First-principles data

When WHfS4 (space group P-6m2, #187) is calculated with HSE06+D3(BJ), the density of states within about 0.2 eV of the Fermi level is 0.153 states/eV per atom.
We ran PBEsol+DMFT on La2Pd2Si (space group Immm, #71) and found that its largest lasting moment of a d shell in the paramagnet is 0.000 μB, its largest instantaneous moment of a d shell is 0.753 μB and its mass enhancement of the quasiparticles is 1.007.
When AgTaSe3 (space group Cmcm) is calculated with r²SCAN, the formation energy is -0.61 eV per atom.
When ordered Ga0.5Al0.5BN2 (space group Cm, #8) is calculated with r²SCAN, the calculated smallest direct gap is 4.577 eV.
We ran rMGGAC on ordered ZrSi0.5Ge0.5O4 (space group I-4m2, #119) and found that its calculated smallest direct gap is 5.612 eV.
As measured, unstrained ZnS (4H, P63mc) has a band gap of 3.85 eV. When 4H-ZnS (+3.6% biaxial (0001) strain at constant perpendicular cell length) is calculated with HSE, the calculated band gap is 3.10 eV.
We ran r²SCAN on Fr2MoOI5 (space group I4mm, #107) (-4.5% uniaxial strain parallel to [110]) (remark: not the ground state) and found that its calculated band gap is 0.94 eV.
We ran GGA-PBEsol on La3O4Br (space group P4/mmm, #123) (remark: without LO-TO splitting) and found that its highest zone-center phonon is 517 cm⁻¹.
When AgCN (space group R3m, #160) is calculated with GW (G0W0 from r²SCAN), the calculated smallest direct gap is 6.213 eV.
We ran TM on MgLuAlO4 (space group Imma, #74) (-1% uniaxial strain parallel to [010]) and found that its calculated band gap is 3.00 eV.
We ran GGA-PBEsol on SrSi2 (space group P-3m1, #164) and found that its density of states within about 0.2 eV of the Fermi level is 0.236 states/eV per atom, its mean Fermi velocity is 6.225 10⁵ m/s, its shear modulus (Hill average) is 35.41 GPa, its Young's modulus (Hill average) is 88.53 GPa, its Drude plasma energy (mean over directions) is 3.501 eV and its Drude plasma energy (in the basal plane) is 3.769 eV.
When CdMg6S7 (space group R3m, #160) is calculated with GGA-PBEsol, the elastic constant C13 is 39.86 GPa, the elastic constant C33 is 94.30 GPa, the elastic constant C44 is 15.64 GPa, the Poisson's ratio (Hill average) is 0.359, the longitudinal speed of sound in a polycrystal is 5.729 km/s and the transverse speed of sound in a polycrystal is 2.683 km/s.
When Ba2CaWO6 (Fm-3m) is measured, a = 8.388 Å. When cubic Ba2CaWO6 is calculated with r²SCAN, the lattice constant a is 8.405 Å, the density is 6.651 g/cm³ and the mean distance to the nearest neighbour is 2.170 Å.
When NaLaSSe (space group R3m) is calculated with EV93, the hole mass (harmonic mean over directions) is 1.637 m_e.
We ran Stillinger-Weber (force field) on ordered Hg0.5Zn0.5Se0.25S0.75 (space group C2, #5) and found that its volume is 23.2 Å³ per atom.
When MgMoAu2 (space group P4/mmm, #123) is calculated with HSE (remark: doubtful: it includes the strain energy of another functional's geometry), the formation energy is -0.01 eV per atom.
Experiment gives NaInS2 (R-3m) a band gap of 2.3 eV. When NaInS2 (space group P-3m1, #164) is calculated with HSE, the calculated band gap is 2.98 eV.
When Sr2CuInO3S (P4/nmm) is measured, the band gap is 2.29 eV (powder, diffuse reflectance). We ran DSH on Sr2CuInO3S (space group P4/nmm, #129) and found that its calculated band gap is 3.02 eV.
We ran HSE on ordered K0.5Na0.5C (space group Pmmn, #59) and found that its calculated band gap is 5.32 eV.
We ran r²SCAN on TaNb3AsBi3 (space group Pmm2) (+2.4% uniaxial strain along [010], other dimensions held) and found that its density of states within about 0.2 eV of the Fermi level is 0.283 states/eV per atom, its energy relative to the unstrained cell is 7.330 meV/atom and its uniaxial stress, positive in tension is 4.362 GPa.
We ran Stillinger-Weber (force field) on ordered Hg0.5Zn0.5Se (space group Pna21, #33) and found that its bulk modulus is 58 GPa.
When MnBi2O6 (space group P-31m) is calculated with HSE (remark: not the ground state; doubtful), the shear modulus (Hill average) is 44.01 GPa, the Young's modulus (Hill average) is 116.4 GPa, the elastic constant C11 is 228.8 GPa, the elastic constant C12 is 129.5 GPa, the elastic constant C13 is 62.50 GPa and the elastic constant C33 is 113.8 GPa.
When Cu2ZnSnSe4 (I-4) is measured, the formation enthalpy is -392 kJ/mol (calorimetry of direct synthesis from the elements). We ran LAK on Cu2ZnSnSe4 (space group P-42m) (remark: doubtful: it includes the strain energy of another functional's geometry) and found that its formation energy is -0.50 eV per atom.
We ran r²SCAN on SrMgZn2HF7 (space group Amm2, #38) and found that its electron effective mass is 0.74 electron masses.
In the lab, Li2ZrO3 (C2/c) shows a formation enthalpy of -1760.2 kJ/mol (298.15 K). When Li2ZrO3 (space group Cmmm, #65) is calculated with optB86b-vdW, the formation energy is -2.95 eV per atom.
When NaBaLaCl6 (space group P3) (on the lattice of NaBaLaBr6) is calculated with HSE, the calculated band gap is 5.98 eV.
When Al3Sn (space group Pm-3m) is calculated with GGA-PBEsol, the formation energy is 0.12 eV per atom.
When K2YBiS4 (space group P2/m, #10) is calculated with r²SCAN (remark: without LO-TO splitting), the highest zone-center phonon is 267 cm⁻¹.
When HgIn4Sb4S (space group R3m, #160) (+2% axial strain along [1-100] at fixed cross-section) is calculated with GGA-PBEsol, the mean distance to the nearest neighbour is 2.737 Å, the shortest distance from In to its first shell of neighbours is 2.493 Å and the longest distance from In to its first shell of neighbours is 2.835 Å.
We ran DD-PBE0 on Bi5SbWO12 (space group P1, #1) (+4.5% biaxial (010) strain at constant perpendicular cell length) and found that its calculated band gap is 3.78 eV.
When ordered In0.5Ga0.5Sb0.5P0.5 (space group P4/nmm, #129) is calculated with HSE, the formation energy is 0.09 eV per atom.
When Na2YAgI6 (space group R3, #146) is calculated with HSE, the calculated band gap is 4.15 eV.